Calculated properties

Crystal	Symmetry	System	Method	Remark	Result	measured
zirconium disulfide	R-3m, No. 166	(0001)-oriented surface, outermost layer S, subsurface Zr, S and S, from the bulk band edges	HSE06	-	ionization potential 6.90 eV	ZrS2 (P-3m1): ionisation energy = 6.9 eV (single crystal, (001) face, photoemission threshold)
zinc selenide	-	diffusion of interstitial Sb, charge state +3	HSE06	-	migration barrier (in all three dimensions) 0.32 eV	-
A-lanthana	-	(O_i–F_O) defect complex	PBE0	the host may rearrange around F_O–O_i(+1)	binding energy (positive if they attract) (F_O(+1) + O_i(0) → F_O–O_i(+1)) -0.06 eV	-
Cu2ZnSnS4	I-4	Pm on Cu's site, site 2c at 0 0.5 0.25	r²SCAN with HSE06 band edges	further charges may be stable; 4f levels left out	transition level above valence band (+2/0) 0.98 eV; transition level below conduction band (+2/0) 0.33 eV	-
tetragonal SiS2	I-42d	interstitial Si	HSE06	further charges may be stable	transition level above valence band (+4/+2) 0.18 eV; transition level below conduction band (+4/+2) 4.03 eV; transition level above valence band (+2/0) 2.08 eV; transition level below conduction band (+2/0) 2.12 eV; transition level above valence band (0/-1) 2.62 eV; transition level below conduction band (0/-1) 1.59 eV	-
4H-silicon carbide	P63mc, No. 186	P_C center, 2a position with (x, y, z) = (0, 0, 0.19)	r²SCAN with HSE06 band edges	further charges may be stable	transition level below conduction band (+1/0) 0.05 eV	SiC (4H, P63mc): defect level below the conduction band = 93 meV (for P, donor)
Mg2Ti3O8	P63mc, No. 186	Ti_i center, growth conditions most conducive to defect formation	r²SCAN with HSE06 band edges	further charges may be stable	formation energy with Fermi level in mid gap -6.26 eV	-
CoIr4	I4/m, No. 87	(101)-oriented surface, outermost layer a half layer of Co, subsurface Ir	r2SCAN	-	outer atoms move out from slab middle (Co) -0.19 Å	-